First-principles data

IrGe(010) surface (space group Pnma), 3.6 Å thick by WC → density of states N(E) averaged over approximately EF ± 0.2 eV 0.654 states/eV per atom
ZnSnO3 (zinc metastannate) (space group C2/m), (001) slab, 12.0 Å thick by PBE → conduction band minimum below the vacuum level 6.18 eV
6R-tantalum disulfide, nanosheet, 2-layer by rev-vdW-DF2 (remark: doubtful) → WF 5.25 eV; vs lab value: TaS2 (P63/mmc): work function 5.6 eV
HfVSi4(010) surface (space group Amm2), 3.6 Å thick by PBE → density of states N(E) averaged over approximately EF ± 0.2 eV 1.240 states/eV per atom
Ir2P (diiridium phosphide) (space group Fm-3m), neutral native P interstitial, 24-atom supercell by r²SCAN → maximum displacement of a host atom from its unrelaxed position 0.112 Å
CsScF4 (space group I-4m2) by optB88-vdW → calculated lowest direct band-gap energy E_dir 6.676 eV
WC-type niobium nitride(11-20) surface, 5.9 Å thick by PBE → WF 4.00 eV; vs lab value: NbN (phase not stated): work function 3.92 eV
SnSi7C4Ge4 (space group P3m1) by PET-OMat-S (machine-learned potential) → Voigt–Reuss–Hill shear modulus 53.12 GPa, Hill-averaged Young's modulus 135.0 GPa, second-order elastic constant C11 153.6 GPa, second-order elastic constant C12 52.67 GPa, second-order elastic constant C13 64.51 GPa, second-order elastic constant C33 234.0 GPa
Na2Ge2Se5 (space group Cmcm), P-for-Se substitution (site 2 of 5), substitution level 1/20 by PBEsol (remark: doubtful) → substitution energy E_sub 2.18 eV
H2CdO2 (space group P-3m1), nanosheet, 1-layer by r2SCAN+D3(BJ) → energy of cleavage 0.59 J m⁻²
ordered In0.75Ga0.25N (space group P-43m) by PBEsol → crystallographic density Dx 6.785 g cm⁻³, average nearest-neighbor distance 2.042 Å, unit-cell parameter a 4.864 Å, average distance between In and its 4 nearest neighbours 2.154 Å, average distance between Ga and its 4 nearest neighbours 1.974 Å
ordered Ba0.5Sr0.5RuO3 (space group Imm2) by PBE → unit-cell parameter a 5.663 Å, b 7.997 Å, lattice parameter c 5.704 Å